Compound, Space group, System, Functional, Calculated band gap Eg [eV], measured
chalcostibite CuSbS2, -, +3% axial strain in the [100] direction, DFT (PBEsol), 0.49, unstrained CuSbS2 (Pnma): band gap = 1.5 eV
BeSiSb2, #122, -, GW (G0W0 from r2SCAN), 0.99, -
Sc4ZnCdO8, #216, in the CdZnIn4O8 lattice, CAM-B3LYP, 7.57, -
Zn3CdO4, #115, -, HSE06 hybrid DFT, 1.63, "Zn3CdO4 (alloy, P63mc): band gap = 2.46 eV (film, near-band-edge luminescence)"
ZrSn2Se4Te2, P3m1, -, r2SCAN-L, 0.00, -
PdRu7Si4, I-42m, -, HSE12, 0.00, -
Hf2ScN, #65, in the ScTi2N lattice, HSE06 hybrid DFT, 0.00, -
CdAg2GeS4, #121, -, ωB97X, 6.13, CdAg2GeS4 (Pna21): band gap = 2.32 eV (UV/vis/NIR diffuse reflectance)
AlMgZr2, #47, in the Zr2ZnAl lattice, HSE06 hybrid DFT, 0.00, -
Au3Ni2Ti3, #189, -, HSE06 hybrid DFT, 0.00, -
Sc2S3, #167, ε_biax = +0.8% in the (11-20) plane, RS-DDH, 2.57, unstrained Sc2S3 (Fddd): band gap = 2.8 eV
AlCdSbSe, #160, ε_biax = -3% in the (0001) plane, MS2, 0.82, -